We ran LDA on ScGeTe₄ (#36) (remark: doubtful: it includes the strain energy of another functional's geometry) and found that its energy of formation is -0.5 eV per atom.
We ran HISS on Ru₂MnSb (#225) and found that its bulk modulus is 221 GPa.
We ran GGA-PBEsol on SnAg₄Sb (#99) and found that its lattice constant a is 4.191 Å, its lattice constant c is 6.831 Å, its density is 9.301 g/cm³ and its mean distance to the nearest neighbour is 2.805 Å.
When C₈H₃₂N₄O₁₆P₄ (#82) (under an applied pressure of 4 GPa) is calculated with HSE06+D3(BJ), the calculated smallest direct gap is 7.809 eV and the hole mass (harmonic mean over directions) is 5.464 m_e.
We ran r²SCAN+rVV10 on PtTaCl6 (C2/m) and found that its density is 5.017 g/cm³, its mean distance to the nearest neighbour is 2.337 Å, its lattice constant a is 11.88 Å, its lattice constant b is 6.567 Å, its lattice constant c is 5.491 Å and its β of the conventional cell is 114.5 °.
We ran GGA-PBEsol on BaLi₂GeO₄ (#121) (remark: without LO-TO splitting) and found that its top optical phonon is 692 cm⁻¹.
When Ag2HgSiO4 (I-4) is calculated with MACE-MPA-0 (machine-learned potential), the volume is 14 Å³ per atom.
We ran GGA-PBEsol on Co4NiCu5 (Cm) (+2.4% biaxial strain in the (100) plane, other dimensions held) and found that its density of states within about 0.2 eV of the Fermi level is 1.056 states/eV per atom, its spin polarisation near the Fermi level is -63.52 %, its largest spin moment on one atom is 1.641 μB, its energy relative to the unstrained cell is 15.69 meV/atom and its mean in-plane stress, positive in tension is 9.193 GPa.
We ran HSE06 on Mo₃NbZr₂ (#166) and found that its lowest optical phonon at the zone centre (negative if imaginary) is 168.1 cm⁻¹.
When PbSb (R3m) is calculated with HSE12, the calculated band gap is 0.0 eV. In the lab, PbSb (phase not stated) shows a band gap of 0 eV (a metal, no gap).
We ran HSE06+D3 on CS14 (R-3m) and found that its calculated band gap is 3.6 eV.
We ran WC on CoNi4Cu3 (P2/m) (+2% biaxial strain in the (001) plane) and found that its density of states within about 0.2 eV of the Fermi level is 1.142 states/eV per atom, its spin polarisation near the Fermi level is -62.80 % and its largest spin moment on one atom is 1.740 μB.
We ran HSE06 on Bi₃Sr₄Li₄Sb (#107) (under uniaxial strain of +1.5% in the [100] direction) (remark: doubtful) and found that its mean electron mass is 0.51 electron masses.
When Au₄Ti (#62) ((001) biaxial strain, ε_∥ = +1.5%, ε_⊥ = 0) is calculated with GGA-PBEsol, the density of states within about 0.4 eV of the Fermi level is 0.457 states/eV per atom, the energy relative to the unstrained cell is 8.649 meV/atom and the mean in-plane stress, positive in tension is 5.320 GPa.
When C₆H₂B₂Cl₂O₄ (#2) is calculated with vdW-DF2, the calculated smallest direct gap is 3.617 eV.
We ran GGA-PBEsol on Co2NiAl (Fm-3m) (-1.6% uniaxial strain along [111]) and found that its lattice constant a is 5.565 Å, its density is 7.847 g/cm³, its mean distance to the nearest neighbour is 2.379 Å, its shortest distance from Co to its first shell of neighbours is 2.379 Å, its longest distance from Co to its first shell of neighbours is 2.420 Å and its mean transverse strain is 0.280 %.
We ran HSE06 on NbMoTe4 (P-3m1) (+2% biaxial strain in the (0001) plane) and found that its calculated band gap is 0.0 eV.
We ran r²SCAN on MoP (P63/mmc) (-1% biaxial strain in the (0001) plane) and found that its density of states within about 0.2 eV of the Fermi level is 0.405 states/eV per atom, its mean Fermi velocity is 6.164 10⁵ m/s, its energy relative to the unstrained cell is 3.558 meV/atom and its mean in-plane stress, positive in tension is -3.651 GPa.
We ran PET-OMat-S (machine-learned potential) on In₃Cr₄Hf (#123) and found that its lowest optical phonon at the zone centre (negative if imaginary) is 68.59 cm⁻¹.
When AlGa₂B₂As₅ (#1) is calculated with r²SCAN, the energy of formation is -0.2 eV per atom.
We ran MS0 on InFe₂U (#225) (remark: doubtful) and found that its density of states within about 0.2 eV of the Fermi level is 1.409 states/eV per atom, its mean Fermi velocity is 2.095 10⁵ m/s, its spin polarisation near the Fermi level is -42.70 % and its largest spin moment on one atom is 1.986 μB.
We ran v2-sregTM on La2NiCu (Amm2) and found that its density of states within about 0.2 eV of the Fermi level is 1.009 states/eV per atom and its mean Fermi velocity is 3.047 10⁵ m/s.
We ran r²SCAN+D3(BJ) on SO2 (Aea2) (at 1.5 GPa) and found that its volume is 15 Å³ per atom. Measurements on SO2 (Aea2) at ambient pressure find a volume of 18.45 Å³/atom (143 K, diffraction).
When CuAg₂F₄ (#64) (-0.5% (001) biaxial strain) is calculated with PBEsol+U+D3(BJ), the net moment is 0.1 μB per atom.